Task: estimate the SOGGA result for orthorhombic CuAgNi4 in Amm2 (remark: doubtful: it includes the strain energy of another functional's geometry).
Answer: formation energy from the elements 0.2 eV per atom

Q: What does DFT (LDA) give for rhombohedral ordered In0.25Sc0.75N in R3m (remark: doubtful: it includes the strain energy of another functional's geometry)?
A: The formation energy from the elements is -1.7 eV per atom.

Task: estimate the vdW-DF-cx result for antifluorite K2ReCl6 in Fm-3m (remark: not the ground state; doubtful: it includes the strain energy of another functional's geometry).
Answer: formation energy from the elements -1.7 eV per atom
Measurements on K2ReCl6 (Fm-3m) find a formation enthalpy of -1333 kJ/mol (solution thermochemistry).

Task: estimate the MS-B86bl result for orthorhombic PdMg2Sr in Cmcm (remark: doubtful: it includes the strain energy of another functional's geometry).
Answer: formation energy from the elements -0.4 eV per atom

Q: What does optB88-vdW give for Ta2Ir5Rh in Amm2 (remark: doubtful: it includes the strain energy of another functional's geometry)?
A: The formation energy from the elements is -0.7 eV per atom.

Q: What does DFT-PBEsol give for Ba3MgTa2O9 in P-3m1?
A: The formation energy from the elements is -3.1 eV per atom.

Q: What does PET-OMat-S (machine-learned potential) give for tetragonal Al5Co4Fe in P4/mmm?
A: The formation energy from the elements is -0.6 eV per atom.

Task: estimate the DFT-PBEsol result for cubic SnLi4Sc in F-43m.
Answer: formation energy from the elements -0.1 eV per atom

Q: What does DFT (LDA) give for orthorhombic Al2CuIr in Cmme (remark: doubtful: it includes the strain energy of another functional's geometry)?
A: The formation energy from the elements is -0.7 eV per atom.

Task: estimate the RPA@r2SCAN result for tetragonal AuHf3 in P4/mmm.
Answer: formation energy from the elements -0.3 eV per atom

Task: estimate the MS0 result for tetragonal Cu4CdO5 in I4/mmm (remark: doubtful: it includes the strain energy of another functional's geometry).
Answer: formation energy from the elements -0.5 eV per atom

Q: What does DFT-PBEsol give for NbRuO4 in Cmmm?
A: The formation energy from the elements is -1.9 eV per atom.

Task: estimate the MACE-MPA-0 (machine-learned potential) result for tetragonal GaAgGeSe4 in I-4.
Answer: formation energy from the elements -0.4 eV per atom

Task: estimate the BEEF-vdW result for rhombohedral CoFe4Si2 in R-3m (remark: doubtful: it includes the strain energy of another functional's geometry).
Answer: formation energy from the elements -0.3 eV per atom

Task: estimate the DFT-r2SCAN result for monoclinic TaMgO2 in C2/m.
Answer: formation energy from the elements -2.3 eV per atom

Q: What does DFT-PBEsol give for tetragonal Pd4W3V5 in I4mm (I4mm ordered phase, 33% dissimilar pairs)?
A: The formation energy from the elements is -0.1 eV per atom.